DFT results

PBE+D3(BJ) predicts that a 2D form of Tl2O in R-3m, no. 166 (2L) has an electron affinity of 3.66 eV. MS2 predicts that a neutral vacant Te site (Va_Te) in a sheet of ordered AlTe0.5Se0.5 (36-atom host supercell) (remark: doubtful) has an electron affinity of 4.11 eV. SCAN gives the (100) surface plane of ordered Sn0.5Ge0.25Si0.25O2 in Cmm2, no. 35 (9.6 Å thick film) an electron affinity of 6.06 eV. PBEsol predicts that a 2D form of ordered Sn0.5Ge0.5Sb2Te2Se2 has an electron affinity of 4.74 eV. r2SCAN predicts that the (100) surface plane of ZrO2 in P4_2/nmc, no. 137 (5.4 Å thick film) has an electron affinity of 1.92 eV. As measured, ZrO2 (phase not stated) has an electron affinity of 2.5 eV. PBEsol gives the (111) surface plane of cuprite Cu2O (9.8 Å thick film) an electron affinity of 4.28 eV. Experimentally, Cu2O (cuprite, Pn-3m) has an electron affinity of 3.1 eV (300 K, approximate value). LDA predicts that the (10-10) surface plane of wurtzite GaN (11.2 Å thick film) has an electron affinity of 4.51 eV. As measured, the (10-10) surface of GaN (P63mc) has an electron affinity of 4.06 eV ((10-10) face, scanning tunnelling spectroscopy in vacuum). PBEsol+D3(BJ) predicts that a 2D form of LiO4I in I4_1/a, no. 88 (2L) has an electron affinity of 6.16 eV. PBEsol predicts that the (11-20) surface of Cd3Zn2S3Se2 in R3m (4.0 Å film) has an electron affinity of 3.72 eV. HSE06@PBE gives the (110) surface of orthorhombic tridymite (SiO2) in C2221 (4.4 Å film) an electron affinity of 2.44 eV. As measured, SiO2 (amorphous) has an electron affinity of 0.9 eV (298 K). LDA gives the (010) surface of SnSiO4 in Cmmm (6.4 Å film) an electron affinity of 6.16 eV. LDA gives a (110) thin film of InP (t ≈ 12 Å, outermost P atoms replaced with As) an electron affinity of 4.20 eV.